DFT results

VFe [Pm-3m] | PW91 | net magnetization: 0.38 Bohr magnetons per atom; vs lab value: net moment = 0.41 μB/atom (roughly)
Ge2Si [P3m1, #156], ε_biax = +3% in the (0001) plane | rev-vdW-DF2 | strain energy per atom: 19.64 meV/atom | mean biaxial stress (tension positive): 4.306 GPa